First-principles data

According to BEEF-vdW, La2Zr2Cu2O (space group I4/mmm) has a volume of 21.2 Å³ per atom.

According to r²SCAN, YU2C3 (space group I4/mmm) has a volume of 15.9 Å³ per atom.

According to r²SCAN, Ta3Re2CoSi2B (space group P-62m, no. 189) has a volume of 13.6 Å³ per atom.

According to GGA-PBEsol, PdHf3O8 (space group P2, no. 3) has a volume of 11.7 Å³ per atom.

At the GGA-PBEsol level, Sc2Ti13Re4Os2B18 (space group Cmmm, no. 65) shows a volume of 10.5 Å³ per atom.

At the r²SCAN level, Ca4Ag4Au2O9 (space group P-3) (no spin) shows a volume of 14.8 Å³ per atom.

At the r²SCAN level, Y2Hf2O7 pyrochlore shows a volume of 13.0 Å³ per atom.

At the GGA-PBEsol level, tetragonal SrTiO3 (space group I4/mcm, no. 140) shows a volume of 11.8 Å³ per atom. As measured, it has a volume of 11.84 Å³/atom (diffraction).

According to r²SCAN, Ti3In (space group Pm-3n, no. 223) has a volume of 18.1 Å³ per atom.

At the r²SCAN level, HfO(OH)2 (space group P2_1/c, no. 14) shows a volume of 8.8 Å³ per atom.

According to r²SCAN, Zr2Ta2GeB6 (space group P-6m2, no. 187) has a volume of 11.1 Å³ per atom.

According to r²SCAN, TlInO2(OH)2 (space group Pm) has a volume of 10.7 Å³ per atom.

At the r²SCAN level, Y2BiInTa2O12 (space group P2/c) shows a volume of 12.6 Å³ per atom.

According to r²SCAN, Ba2YTaO6 (space group I4/m, no. 87) has a volume of 15.1 Å³ per atom.

At the r²SCAN level, MgS (space group F-43m) shows a volume of 22.7 Å³ per atom. In the lab, MgS (Fm-3m) shows a volume of 17.61 Å³/atom (diffraction).

At the r²SCAN level, Na4AlSi7ON11 (space group P31) shows a volume of 10.6 Å³ per atom.

At the r²SCAN level, FeNi3Si8 (space group Pm-3m, no. 221) shows a volume of 12.8 Å³ per atom.

According to r²SCAN, ScHTe (space group P6_3/mmc, no. 194) has a volume of 16.9 Å³ per atom.

According to r²SCAN, Zr3SiB5 (space group P-62m, no. 189) has a volume of 11.2 Å³ per atom.

According to r²SCAN, Ta3Si (space group P4_2/n, no. 86) has a volume of 16.8 Å³ per atom.

According to r²SCAN, Ta8CoSi3 (space group P4/nnc, no. 126) has a volume of 15.9 Å³ per atom.

At the r²SCAN level, Ti4V5Mo3B8C4 (space group Amm2, no. 38) shows a volume of 9.9 Å³ per atom.

At the r²SCAN level, SrThN2 (space group R-3m, no. 166) shows a volume of 18.3 Å³ per atom.

According to r²SCAN, Ti4Ta9V5Ge6C12 (space group P3m1, no. 156) has a volume of 12.3 Å³ per atom.

According to r²SCAN, NaPaN2 (space group R-3m, no. 166) has a volume of 15.5 Å³ per atom.

At the GGA-PBEsol level, LaPtAlO (space group P4/nmm, no. 129) shows a volume of 18.8 Å³ per atom.

At the r²SCAN level, YIr2Si2 (space group P4/nmm, no. 129) shows a volume of 16.6 Å³ per atom. When YIr2Si2 (P4/nmm) is measured, the volume is 16.12 Å³/atom (293 K, diffraction).

According to GGA-PBEsol, LaPtBeO (space group P4/nmm, no. 129) has a volume of 16.7 Å³ per atom.

According to r²SCAN, Tl3Sr2YO8 (space group P2_1/m, no. 11) has a volume of 14.6 Å³ per atom.

According to r²SCAN, LuB3 (space group Amm2, no. 38) has a volume of 10.4 Å³ per atom.

At the r²SCAN level, SrCuSF (space group P4/nmm, no. 129) shows a volume of 16.8 Å³ per atom. In the lab, SrCuSF (P4/nmm) shows a volume of 16.94 Å³/atom (diffraction).

At the r²SCAN level, TiTaWGeC2 (space group P6_3mc, no. 186) shows a volume of 12.5 Å³ per atom.